DFT results

When LaB6 (Pm-3m) is measured, a = 4.157 Å (CaB6 type). GGA-PBEsol gives LaB6 in Pm-3m a unit-cell edge length a of 4.130 angstrom.

PBE+D3(BJ) predicts that ordered W$_{0.5}$Mo$_{0.5}$Se$_{2}$ in P-6m2, No. 187 (ε$_{biaxial}$ = +3%, strain plane (0001)) has a unit-cell edge length a of 3.378 angstrom and a unit cell dimension c of 12.62 angstrom.

GGA-PBE gives Pb substituting for Cu (site 1 of 2) in Cu2InAlS4 in I-4 (1 in 8) a unit-cell edge length a of 5.537 angstrom, a unit cell dimension c of 11.18 angstrom, an average distance from the dopant site to its 4 nearest neighbors of 2.793 angstrom and a per-atom volume change ΔV/V$_{0}$ of 5.474 %.

GGA-PBE predicts that AlO$_{4}$V in I-4m2, No. 119 has a unit-cell edge length a of 3.698 angstrom and a unit cell dimension c of 9.152 angstrom.

r2SCAN meta-GGA predicts that a Cd dopant on an In site (Cd$_{In}$) in ordered Sc$_{0.8}$In$_{0.2}$N in I4/mmm, No. 139 (substituted fraction x = 1/5) has a unit-cell edge length a of 3.205 angstrom, a unit cell dimension c of 22.89 angstrom, an average distance from the dopant site to its 6 nearest neighbors of 2.370 angstrom and a per-atom volume change ΔV/V$_{0}$ of 0.264 %.

DFT-LDA gives Sn substituting for Bi (site 1 of 2) in Bi2GaAlO6 in R3 (1 in 8) a unit-cell edge length a of 5.378 angstrom, a unit cell dimension c of 13.28 angstrom, an average distance from the dopant site to its 6 nearest neighbors of 2.280 angstrom and a per-atom volume change ΔV/V$_{0}$ of -0.455 %.

GGA-PBEsol predicts that a Pb dopant on a Na site (Pb$_{Na}$) (site 3 of 3) in Li$_{2}$Na$_{3}$O$_{6}$Re in C2, No. 5 (substituted fraction x = 1/9) has a unit-cell edge length a of 5.485 angstrom, a cell length b of 9.497 angstrom, a unit cell dimension c of 5.635 angstrom, an average distance from the dopant site to its 6 nearest neighbors of 2.427 angstrom and a per-atom volume change ΔV/V$_{0}$ of 3.495 %.

In experiments on O3SrTi (Pm-3m), a = 3.905 Å (cubic perovskite, single crystal, XRD) and the density is 5.122 g/cm³ (293 K). r2SCAN meta-GGA gives tausonite (O$_{3}$SrTi) a unit-cell edge length a of 3.907 angstrom, a mass density of 5.109 g cm⁻³, a ⟨d$_{NN}$⟩ of 2.115 angstrom and an average bond length from Sr to its 12 closest atoms of 2.763 angstrom.

GGA-PBEsol gives CuOSY in R3m, No. 160 a unit-cell edge length a of 3.814 angstrom, a unit cell dimension c of 15.02 angstrom, a mass density of 5.277 g cm⁻³, a ⟨d$_{NN}$⟩ of 2.207 angstrom and a minimum distance between any two atoms of 2.204 angstrom.

r2SCAN meta-GGA predicts that a Ti dopant on a Sc site (Ti$_{Sc}$) in CuSScTe in Pmm2, No. 25 (substituted fraction x = 1/8) has a unit-cell edge length a of 4.013 angstrom, a cell length b of 4.770 angstrom, a unit cell dimension c of 4.501 angstrom, an average distance from the dopant site to its 2 nearest neighbors of 2.363 angstrom and a per-atom volume change ΔV/V$_{0}$ of -0.871 %.

GGA-PBE gives an Au dopant on a Ni site (Au$_{Ni}$) in Al$_{2}$NiRu in Fm-3m, No. 225 (substituted fraction x = 1/8) a unit-cell edge length a of 5.934 angstrom, an average distance from the dopant site to its 8 nearest neighbors of 2.656 angstrom and a per-atom volume change ΔV/V$_{0}$ of 1.841 %.

GGA-PBEsol predicts that N$_{3}$TiZr$_{2}$ in P-3m1, No. 164 has a unit-cell edge length a of 3.146 angstrom, a unit cell dimension c of 7.677 angstrom, a mass density of 6.872 g cm⁻³, a ⟨d$_{NN}$⟩ of 2.206 angstrom and a minimum distance between any two atoms of 2.159 angstrom.

GGA-PBE gives a Se dopant on an As site (Se$_{As}$) in AsIn in Imm2, No. 44 (+3% (110) epitaxial strain, dopant fraction 1/16) a unit-cell edge length a of 4.303 angstrom, a cell length b of 4.496 angstrom, a unit cell dimension c of 6.359 angstrom, an average distance from the dopant site to its 4 nearest neighbors of 2.828 angstrom and a per-atom volume change ΔV/V$_{0}$ of 0.466 %.

GGA-PBEsol gives Hf$_{2}$N$_{6}$NbTa$_{3}$ in P-6m2, No. 187 a unit-cell edge length a of 2.992 angstrom and a unit cell dimension c of 16.60 angstrom.

DFT-LDA predicts that a F dopant on an O site (F$_{O}$) (site 2 of 2) in BaNb$_{2}$O$_{6}$Sr in P4/mmm, No. 123 (8.33% F-doped) has a unit-cell edge length a of 5.696 angstrom, a unit cell dimension c of 4.056 angstrom, an average distance from the dopant site to its 2 nearest neighbors of 2.125 angstrom and a per-atom volume change ΔV/V$_{0}$ of 1.203 %.

rev-vdW-DF2 predicts that GeBiSbTe4 in R3m has a unit-cell edge length a of 4.320 angstrom, a unit cell dimension c of 41.36 angstrom, a mass density of 6.809 g cm⁻³, a ⟨d$_{NN}$⟩ of 3.023 angstrom and a mean interlayer spacing ⟨d⟩ of 13.79 angstrom.